## Na2AgPO4 [I-42m], neutral Na-on-Ag antisite defect, 32-site supercell
DD-r2SCANH results
calculated width of the largest electronic gap close to E_F: 5.279 eV
calculated energy separation between the highest filled and lowest empty states: 5.279 eV

## MgTl2SnTe4 [I-42m], neutral Sn vacancy, 32-site supercell
TPSSh results
calculated width of the largest electronic gap close to E_F: 0.804 eV
calculated energy separation between the highest filled and lowest empty states: 0.804 eV

## K2LiAlH6 [Fm-3m], neutral K vacancy, 40-atom cell
mBEEF results
remark: doubtful: the cell isn't fully relaxed
calculated width of the largest electronic gap close to E_F: 3.164 eV
calculated energy separation between the highest filled and lowest empty states: 0.000 eV

## ordered PbS0.4Se0.6 [C2/m], neutral Pb vacancy (next to 3 S and 3 Se), 30-site supercell
DFT (r2SCAN) results
calculated width of the largest electronic gap close to E_F: 0.934 eV
calculated energy separation between the highest filled and lowest empty states: 0.000 eV

## ordered Ga0.875Al0.125Te0.25Se0.75 [P3m1]
r2SCAN+D3(BJ)-ATM results
calculated width of the largest electronic gap close to E_F: 1.152 eV
calculated energy separation between the highest filled and lowest empty states: 1.152 eV

## ordered Cd0.5Hg0.5S0.5Se0.5 [Cm], As incorporated on the S sublattice (site 1 of 4), 1-in-8 replacement
SOGGA11-X results
calculated width of the largest electronic gap close to E_F: 1.105 eV
calculated energy separation between the highest filled and lowest empty states: 0.000 eV

## MgCdZn2O4 [P-42m], neutral Cd-on-Zn antisite, 32-atom cell
hybrid DFT (HSE06) results
calculated width of the largest electronic gap close to E_F: 2.331 eV
calculated energy separation between the highest filled and lowest empty states: 2.331 eV

## calcium magnesium nitride [P-3m1], As incorporated on the N sublattice, 1-in-18 replacement
hybrid DFT (HSE06) results
calculated width of the largest electronic gap close to E_F: 2.747 eV
calculated energy separation between the highest filled and lowest empty states: 2.747 eV
measured: undoped CaMg2N2 (P-3m1): band gap = 3.25 eV (powder, optical reflectance)

## CsPS3 [Immm], As incorporated on the S sublattice (5-fold site), 1-in-18 replacement
DFT (LDA) results
remark: doubtful
calculated width of the largest electronic gap close to E_F: 0.898 eV

## CaMgSc4O8 [R3m]
evGW0@r2SCAN results
calculated width of the largest electronic gap close to E_F: 6.681 eV
calculated energy separation between the highest filled and lowest empty states: 6.681 eV

## KIBr6 [P-1], neutral O interstitial, 24-site supercell
SCAN+rVV10 results
calculated width of the largest electronic gap close to E_F: 2.051 eV
calculated energy separation between the highest filled and lowest empty states: 2.051 eV

## Cd2Zn4S5Se [Pm]
DD-RSH-CAM results
calculated width of the largest electronic gap close to E_F: 3.155 eV
calculated energy separation between the highest filled and lowest empty states: 3.155 eV

## NiTeO4 [Imma], neutral O vacancy (next to 1 Ni and 2 Te), 24-site supercell
hybrid DFT (HSE06) results
remark: not the ground state
calculated width of the largest electronic gap close to E_F: 2.691 eV
calculated energy separation between the highest filled and lowest empty states: 2.691 eV
total spin magnetic moment of the cell: 8 μB
largest on-site spin moment: 1.724 μB

## In2Al3BAs6 [Cm], neutral Al-on-In antisite defect (site 2 of 2), 36-site supercell
LC-ωPBE results
calculated width of the largest electronic gap close to E_F: 5.429 eV
calculated energy separation between the highest filled and lowest empty states: 5.429 eV

## Mg3Cd2HgTe6 [Cm]
hybrid DFT (HSE06) results
calculated width of the largest electronic gap close to E_F: 1.772 eV
calculated energy separation between the highest filled and lowest empty states: 1.772 eV

## Ga2AlB5N8 [Pm], neutral Li interstitial, 32-atom cell
hybrid DFT (HSE06) results
calculated width of the largest electronic gap close to E_F: 2.653 eV
calculated energy separation between the highest filled and lowest empty states: 1.510 eV
total spin magnetic moment of the cell: 1 μB
largest on-site spin moment: 0.091 μB